At the DFT-HSE06 level, monoclinic Cs$_{2}$SnTeS$_{2}$ (C2/m) shows a computed direct band gap of 2.84 eV.

According to DFT-HSE06, γ-CsPbI$_{3}$ has a computed direct band gap of 2.32 eV.

According to DFT-HSE06, rhombohedral AgNiBr$_{3}$ (R$\bar{3}$) has a computed direct band gap of 3.17 eV.

At the r2SCAN+U level, orthorhombic CoMnFeO$_{3}$F (Pnma) shows a computed direct band gap of 1.04 eV.

Experimentally, Cr2S3 (R-3) has a band gap of 0.98 eV (powder, UV-Vis absorption). According to DFT-PBE, orthorhombic Cr$_{2}$S$_{3}$ (Pbcn) has a computed direct band gap of 0.55 eV.

At the PBE0 level, monoclinic K$_{2}$CN$_{2}$ (C2/m) shows a computed direct band gap of 5.23 eV and a mass density of 2.15 g/cm3.

At the DFT-HSE06 level, trigonal PbHg$_{2}$Cl$_{6}$ (P$\bar{3}$1m) shows a computed direct band gap of 3.33 eV.

At the DFT-HSE06 level, tetragonal LiCuAl$_{2}$Se$_{4}$ (I$\bar{4}$) shows a computed direct band gap of 2.99 eV.

At the DFT-HSE06 level, KSr2SbI2 (P-3m1) shows a computed direct band gap of 1.95 eV.

According to DFT-HSE06, tetragonal MgIn$_{2}$Po$_{4}$ (I$\bar{4}$2m) has a computed direct band gap of 0.50 eV.

At the DFT-HSE06 level, CsYZn3Se5 (R3m) shows a computed direct band gap of 2.51 eV.

At the DFT-r2SCAN level, cubic Rb$_{2}$BaOsO$_{6}$ (Fm$\bar{3}$m) shows a computed direct band gap of 1.35 eV.